At the r2SCAN level, Ag$_2$NiO$_2$ (No. 162) shows a net moment of 0.00 μB per atom. At the r2SCAN level, CaPtZn$_4$Si$_2$ (No. 123) shows a net moment of 0.00 μB per atom. According to r2SCAN+rVV10, Li$_2$SrAs$_2$ (No. 11) has a net moment of 0.00 μB per atom. According to r2SCAN+rVV10, Co$_3$NiH$_2$ (No. 164) has an energy of formation of 0.04 eV per atom. According to HSEsol, Zn3Al2Te6 (P1) has a calculated band gap of 2.25 eV. At the r2SCAN level, LuZrSn (Pnma) shows a bulk modulus of 82 GPa. At the r2SCAN level, CsMgTaO$_4$ (No. 82) shows a calculated band gap of 4.76 eV. At the r2SCAN level, Li3Nd2ErSe2S4 (01-14) (P-3m1) shows a surface energy of 0.46 J/m². At the r2SCAN level, Cs$_3$BiF$_6$ (No. 148) shows a net moment of 0.00 μB per atom. At the r2SCAN level, SbO2 (P42/mnm) shows a calculated band gap of 0.00 eV. When SbO2 (Pna21) is measured, the band gap is 3.26 eV (powder, UV-vis absorption at room temperature). According to r2SCAN linear response, mean field, VTcF6 (R-3) (transition: Curie) has a mean-field Curie temperature by linear response of 392 K. At the r2SCAN level, Pb$_5$CuF$_{12}$ (No. 12) shows a density of 7.36 g/cm³, an energy above competing phases of 8 meV/atom and a cohesive energy of 4.02 eV/atom. At the r2SCANh level, Li3TlO2 (P-3m1) shows an energy of formation of -1.64 eV per atom. At the r2SCAN level, MgP$_2$N$_4$ (No. 7) shows a volume of 10.9 Å³ per atom. At the r2SCAN level, LuRu$_2$P$_2$ (No. 139) shows a volume of 15.1 Å³ per atom. At the r2SCAN level, Mn$_2$Ir$_4$P (No. 139) shows an energy of formation of -0.39 eV per atom. According to G0W0@r2SCAN, SrPb$_4$Te$_5$ (No. 139) (start: r²SCAN) has a least direct gap by G0W0 from r2SCAN of 1.59 eV and an excess of the least direct gap over the band gap by G0W0 from r2SCAN of 0.00 eV. According to PBE, Be$_5$B$_2$ (No. 141) has a density of 2.17 g/cm³, a cohesive energy of 4.41 eV/atom and a states at Fermi level of 0.05 per eV per atom. At the r2SCAN+U level, GaCrV$_2$O$_6$ (No. 146) shows a calculated least direct gap of 1.50 eV. According to PBE, CsCrO3Cl (R3m) has an energy of formation of -1.77 eV per atom. According to HSE06, orthorhombic CsSnBr3 (Pnma) has a calculated band gap of 2.76 eV. According to HSE06, Rb$_2$Ag(CN)$_2$ (No. 2) has a calculated band gap of 3.15 eV. At the rev-vdW-DF2 level, (HBr)2(SBr2) (C2) shows a density of 2.95 g/cm³ and an energy above competing phases of 81 meV/atom. At the r2SCAN linear response level, SrLaFeO$_4$ (No. 107) shows a Curie-Weiss temperature by linear response of -781 K.